ordered SnS0.5Se1.5 in P3m1
functional: r2SCAN+rVV10
computed widest gap near the Fermi level: 0.875 eV
computed gap between filled and empty levels: 0.875 eV

InAl5P3Sb3 in P3m1
functional: TPSSh
computed widest gap near the Fermi level: 0.384 eV
computed gap between filled and empty levels: 0.384 eV

fergusonite LaNbO4 in C2/c, Mo dopant on a La site, substitution level 1/4
functional: hybrid DFT (HSE06)
remark: doubtful
computed widest gap near the Fermi level: 2.650 eV
measured: undoped LaNbO4 (monoclinic fergusonite, C2/c): band gap = 4.35 eV (powder, UV-vis diffuse reflectance)

Ca2BiAsO6 in Cmc2_1, Zr dopant on a Bi site, substitution level 1/4
functional: DFT (LDA)
remark: doubtful
computed widest gap near the Fermi level: 1.906 eV

Na2CdSnCl6 in R3
functional: MS0
computed widest gap near the Fermi level: 3.144 eV
computed gap between filled and empty levels: 3.144 eV

InAl9Sb10 in P1
functional: hybrid DFT (HSE06)
computed widest gap near the Fermi level: 1.682 eV
computed gap between filled and empty levels: 1.682 eV

BiTaO4 in P-1, Pt substituting for Bi (site 2 of 2), 1 in 4
functional: DD-RSH-CAM
remark: doubtful
computed widest gap near the Fermi level: 2.614 eV
measured: undoped BiTaO4 (P-1): band gap = 2.77 eV (powder, UV-visible diffuse reflectance)

MgCdHgS3 in Cm
functional: HISS
computed widest gap near the Fermi level: 2.445 eV
computed gap between filled and empty levels: 2.445 eV

MgInAlTe4 in I-4
functional: RS-DDH
computed widest gap near the Fermi level: 2.170 eV
computed gap between filled and empty levels: 2.170 eV

CsScS2 in R3m, Sb substituting for S (site 2 of 2), 1 in 14
functional: hybrid DFT (HSE06)
computed widest gap near the Fermi level: 1.110 eV
computed gap between filled and empty levels: 0.517 eV
net spin moment of the cell: 1 μB
largest spin moment on one atom: 0.442 μB

AlBAs2 in Cm, Ge dopant on a B site (site 3 of 3), substitution level 1/8
functional: mBJ
computed widest gap near the Fermi level: 0.515 eV
computed gap between filled and empty levels: 0.000 eV

KLiZnTe2 in I-4m2
functional: DD-RSH-CAM
computed widest gap near the Fermi level: 2.853 eV
computed gap between filled and empty levels: 2.853 eV